Simulation summary

Within r2SCAN+D3(BJ), a neutral Se-on-W antisite (next to 4 S and 2 Se) in NbW3S2Se6 (Imm2) (24-atom cell) is found to have a N(E) within ~0.4 eV of E$_F$ of 0.201 states/eV per atom. Within r²SCAN, Lu substituting for W in D019 WIr3 (P63/mmc) (1 in 6) is found to have a N(E) within ~0.4 eV of E$_F$ of 0.448 states/eV per atom. Within SCAN, CuO (#131) is found to have a N(E) within ~0.4 eV of E$_F$ of 0.558 states/eV per atom. Br$_{\mathrm{B}}$ (3-fold site) in Ti$_3$B$_4$ (#71) (doped with 25% bromine) was studied in OFR2, where its N(E) within ~0.4 eV of E$_F$ equals 0.381 states/eV per atom. Mo substituting for Ti in TiNb2Al2 (P4/mbm) (1 in 6) was studied in HSE, where its N(E) within ~0.4 eV of E$_F$ equals 0.487 states/eV per atom. ordered CaCuP$_{0.5}$As$_{0.5}$ (#187) was studied in TM, where its N(E) within ~0.4 eV of E$_F$ equals 0.221 states/eV per atom. A neutral Y vacancy (4-fold site) in Y4RuIr (C2/c) (24-atom cell) was studied in r2SCAN+SOC, where its N(E) within ~0.4 eV of E$_F$ equals 0.684 states/eV per atom. Within r2SCAN+SOC, Ag$_{\mathrm{In}}$ (site 2 of 3) in ordered CuIn$_{1.5}$Ga$_{0.5}$ (#115) (sublattice concentration 1/12) is found to have a N(E) within ~0.4 eV of E$_F$ of 0.319 states/eV per atom. Within LDA, O$_{\mathrm{N}}$ (site 1 of 4) in ordered Hf$_{0.125}$Zr$_{0.875}$N (#187) (doped with 12.5% oxygen) is found to have a N(E) within ~0.4 eV of E$_F$ of 0.303 states/eV per atom. AlB2-type CrB$_2$ (#191) was studied in revTPSS, where its N(E) within ~0.4 eV of E$_F$ equals 0.558 states/eV per atom, its spin polarization near the Fermi level equals 46.50 % and its largest single-site spin moment (m$_{max}$) equals 1.686 Bohr magnetons. In experiments on it, the ordered moment is 0.5 μB (hexagonal C32 (AlB2-type), single crystal, for Cr, neutron scattering). Rh$_3$Sn (#194) was studied in r²SCAN, where its N(E) within ~0.4 eV of E$_F$ equals 0.812 states/eV per atom. Within LDA, MnAu8Cu2 (C2/m) is found to have a N(E) within ~0.4 eV of E$_F$ of 0.316 states/eV per atom, a spin polarization near the Fermi level of -9.58 % and a largest single-site spin moment (m$_{max}$) of 3.894 Bohr magnetons.